LiCs2NF6 (Fm-3m, cubic), under 6 GPa | DFT-HSE06 | a: 8.175 angstrom | ρ: 4.872 g/cm^3 | average nearest-neighbor distance: 2.076 angstrom | shortest N nearest-neighbour distance: 1.813 angstrom | distance from N to its farthest first-shell neighbor: 1.813 angstrom | (V − V_0)/V_0: -10.70 %
tribarium silicate (Ba3SiO5) (I4/mcm, tetragonal) | DFT-HSE06 | a: 7.299 angstrom | c-axis lattice parameter: 11.25 angstrom | ρ: 5.766 g/cm^3 | average nearest-neighbor distance: 2.113 angstrom; vs experimental value: a = 7.302, c = 11.218 Å (diffraction)
Pb2FeNbO6 (Fm-3m) | DFT-HSE06 (remark: not the ground state) | a: 7.978 angstrom | ρ: 8.623 g/cm^3 | average nearest-neighbor distance: 2.148 angstrom | shortest Fe nearest-neighbour distance: 2.015 angstrom | distance from Fe to its farthest first-shell neighbor: 2.015 angstrom; vs experimental value: PbNb0.5Fe0.5O3 (alloy, rhombohedral perovskite, R3m): density 8.47 g/cm³ (ceramic, 298 K, X-ray density, X-ray diffraction)
Hg2Sn4S3Te3 (Pm, monoclinic) | DFT-HSE06 | a: 7.570 angstrom | unit cell dimension b: 4.373 angstrom | c-axis lattice parameter: 11.07 angstrom | ρ: 6.293 g/cm^3 | average nearest-neighbor distance: 2.710 angstrom | lattice angle β of the conventional cell: 102.8 deg
CrSnO2 (P63/mmc), spins parallel | DFT-PBEsol | a: 3.048 angstrom | c-axis lattice parameter: 13.05 angstrom | ρ: 6.411 g/cm^3 | average nearest-neighbor distance: 2.080 angstrom
Ni4CuCo3 (P4/mmm, tetragonal) | DFT-r2SCAN | a: 2.450 angstrom | c-axis lattice parameter: 14.24 angstrom | ρ: 9.229 g/cm^3 | average nearest-neighbor distance: 2.447 angstrom
Mo2Si (P-31m, trigonal), biaxially strained by -0.75% in the (0001) plane | DFT-r2SCAN | a: 5.820 angstrom | c-axis lattice parameter: 5.377 angstrom | ρ: 6.949 g/cm^3 | average nearest-neighbor distance: 2.411 angstrom | shortest Si nearest-neighbour distance: 2.470 angstrom | distance from Si to its farthest first-shell neighbor: 2.471 angstrom
ZnPt4Sc5 (P4/mmm, tetragonal) | DFT-r2SCAN | a: 3.363 angstrom | c-axis lattice parameter: 15.81 angstrom | ρ: 9.939 g/cm^3 | average nearest-neighbor distance: 2.848 angstrom
Ga6ScMg (P4/mmm, tetragonal) | DFT-r2SCAN | a: 5.800 angstrom | c-axis lattice parameter: 4.104 angstrom | ρ: 5.864 g/cm^3 | average nearest-neighbor distance: 2.884 angstrom
BaSrHgGe (F-43m) | DFT-r2SCAN | a: 8.006 angstrom | ρ: 6.448 g/cm^3 | average nearest-neighbor distance: 3.467 angstrom
Cu9Mn2Sb (P4/mmm, tetragonal), under 1.5 GPa | DFT-PBEsol | a: 3.751 angstrom | c-axis lattice parameter: 10.75 angstrom | ρ: 8.821 g/cm^3 | average nearest-neighbor distance: 2.553 angstrom | shortest Mn nearest-neighbour distance: 2.529 angstrom | distance from Mn to its farthest first-shell neighbor: 2.653 angstrom
Al3MnNi2Y3 (P-62m, hexagonal), biaxially strained by -0.75% in the (0001) plane | DFT-PBEsol | a: 6.866 angstrom | c-axis lattice parameter: 3.951 angstrom | ρ: 5.353 g/cm^3 | average nearest-neighbor distance: 2.690 angstrom | shortest Mn nearest-neighbour distance: 2.586 angstrom | distance from Mn to its farthest first-shell neighbor: 2.878 angstrom
GaLuB2O6 (R-3, rhombohedral), biaxially strained by -1.5% in the (0001) plane | DFT-r2SCAN | a: 4.668 angstrom | c-axis lattice parameter: 15.53 angstrom | ρ: 6.158 g/cm^3 | average nearest-neighbor distance: 1.519 angstrom | shortest O nearest-neighbour distance: 1.373 angstrom | distance from O to its farthest first-shell neighbor: 1.373 angstrom
Ga2Ir4Sr4SiGe (I4mm, tetragonal) | DFT-r2SCAN | a: 6.047 angstrom | c-axis lattice parameter: 15.30 angstrom | ρ: 8.067 g/cm^3 | average nearest-neighbor distance: 2.694 angstrom
silica (SiO2) (P6322, hexagonal), uniaxially strained by -2% along [1-100] | DFT-HSE06 | a: 5.011 angstrom | c-axis lattice parameter: 8.574 angstrom | ρ: 2.124 g/cm^3 | average nearest-neighbor distance: 1.604 angstrom | shortest O nearest-neighbour distance: 1.601 angstrom | distance from O to its farthest first-shell neighbor: 1.609 angstrom; vs experimental value: unstrained SiO2 (amorphous, fused quartz glass): density 2.2 g/cm³ (293 K); unstrained SiO2 (β-tridymite (intermediate), P6322): a = 5.01 Å
Ti7Bi (I4/mmm) | DFT-r2SCAN | a: 4.077 angstrom | c-axis lattice parameter: 17.48 angstrom | ρ: 6.220 g/cm^3 | average nearest-neighbor distance: 2.868 angstrom
TaCsAs2O8 (C2/m, monoclinic) | DFT-HSE06 | a: 8.967 angstrom | unit cell dimension b: 5.460 angstrom | c-axis lattice parameter: 9.141 angstrom | ρ: 4.398 g/cm^3 | average nearest-neighbor distance: 1.822 angstrom | lattice angle β of the conventional cell: 93.34 deg
HfYNO2 (I212121, orthorhombic), under 20 GPa | DFT-HSE06 | a: 5.525 angstrom | unit cell dimension b: 5.552 angstrom | c-axis lattice parameter: 7.721 angstrom | ρ: 8.790 g/cm^3 | average nearest-neighbor distance: 2.069 angstrom | shortest Y nearest-neighbour distance: 2.191 angstrom
Al3Hf4 (P6/mmm, hexagonal), biaxially strained by +3% in the (0001) plane | DFT-r2SCAN | a: 5.485 angstrom | c-axis lattice parameter: 5.321 angstrom | ρ: 9.521 g/cm^3 | average nearest-neighbor distance: 2.793 angstrom | shortest Hf nearest-neighbour distance: 2.567 angstrom | distance from Hf to its farthest first-shell neighbor: 3.417 angstrom; vs experimental value: unstrained Al3Hf4 (P6/mmm): a = 5.334, c = 5.429 Å (powder), density 9.844 g/cm³ (X-ray)
NbLuN2 (P63/mmc, hexagonal) | DFT-r2SCAN | a: 3.149 angstrom | c-axis lattice parameter: 10.90 angstrom | ρ: 10.50 g/cm^3 | average nearest-neighbor distance: 2.260 angstrom
CdNaI3 (R-3, rhombohedral), biaxially strained by +2% in the (0001) plane | DFT-HSE06 | a: 7.868 angstrom | c-axis lattice parameter: 21.24 angstrom | ρ: 4.516 g/cm^3 | average nearest-neighbor distance: 3.043 angstrom | shortest Cd nearest-neighbour distance: 3.006 angstrom | distance from Cd to its farthest first-shell neighbor: 3.058 angstrom
In2SbAs (P-4m2) | DFT-r2SCAN | a: 4.493 angstrom | c-axis lattice parameter: 12.61 angstrom | ρ: 5.559 g/cm^3 | average nearest-neighbor distance: 2.729 angstrom | shortest Sb nearest-neighbour distance: 2.810 angstrom | distance from Sb to its farthest first-shell neighbor: 2.812 angstrom
barium zincate (BaZnO2) (P3121, trigonal) | DFT-HSE06 | a: 5.892 angstrom | c-axis lattice parameter: 6.736 angstrom | ρ: 5.775 g/cm^3 | average nearest-neighbor distance: 2.112 angstrom; vs experimental value: a = 5.927 Å (hexagonal, distorted low-quartz type)
AlAsS2 (P2/c, monoclinic), under 3 GPa | DFT-r2SCAN | a: 7.869 angstrom | unit cell dimension b: 3.367 angstrom | c-axis lattice parameter: 5.846 angstrom | ρ: 3.677 g/cm^3 | average nearest-neighbor distance: 2.382 angstrom | shortest As nearest-neighbour distance: 2.497 angstrom
Pt3Ni5Ge3Si5 (Cm), at 9 GPa | DFT-r2SCAN | a: 10.57 angstrom | unit cell dimension b: 6.837 angstrom | c-axis lattice parameter: 7.802 angstrom | ρ: 9.844 g/cm^3 | average nearest-neighbor distance: 2.310 angstrom | shortest Pt nearest-neighbour distance: 2.368 angstrom
Mn12Ge5 (R32, rhombohedral) | DFT-PBEsol (remark: doubtful) | a: 6.762 angstrom | c-axis lattice parameter: 15.49 angstrom | ρ: 8.303 g/cm^3 | average nearest-neighbor distance: 2.396 angstrom
Cr2W4NbZrN4 (I4mm, tetragonal), uniaxially strained by -2.4% along [001] | DFT-r2SCAN | a: 4.336 angstrom | c-axis lattice parameter: 14.82 angstrom | ρ: 12.87 g/cm^3 | average nearest-neighbor distance: 2.103 angstrom | shortest Cr nearest-neighbour distance: 1.913 angstrom | distance from Cr to its farthest first-shell neighbor: 1.955 angstrom
MnH12TeO9 (R3, rhombohedral), under 3 GPa | DFT-HSE06 | a: 8.976 angstrom | ρ: 2.816 g/cm^3 | average nearest-neighbor distance: 1.156 angstrom
BiSb3SeTe5, isolated sheet, in-plane uniaxial ε = +2%, ⊥ shortest lattice translation | DFT-r2SCAN | a: 4.263 angstrom | unit cell dimension b: 7.575 angstrom | average nearest-neighbor distance: 2.933 angstrom | distance between the outermost atomic planes: 7.481 angstrom | shortest Te nearest-neighbour distance: 2.928 angstrom | distance from Te to its farthest first-shell neighbor: 3.399 angstrom
InKSe2 (I-42d, tetragonal) | DFT-HSE06 | a: 7.494 angstrom | c-axis lattice parameter: 9.546 angstrom | ρ: 3.863 g/cm^3 | average nearest-neighbor distance: 2.763 angstrom
Ge3As2Sb (C2/m, monoclinic) | HSE06+D3 | a: 16.31 angstrom | unit cell dimension b: 3.887 angstrom | c-axis lattice parameter: 9.850 angstrom | ρ: 5.340 g/cm^3 | average nearest-neighbor distance: 2.480 angstrom | lattice angle β of the conventional cell: 102.9 deg
PtTi3Si4 (Pm, monoclinic), uniaxially strained by +0.75% along [001] | DFT-r2SCAN | a: 4.912 angstrom | unit cell dimension b: 3.702 angstrom | c-axis lattice parameter: 6.508 angstrom | ρ: 6.329 g/cm^3 | average nearest-neighbor distance: 2.463 angstrom | shortest Si nearest-neighbour distance: 2.419 angstrom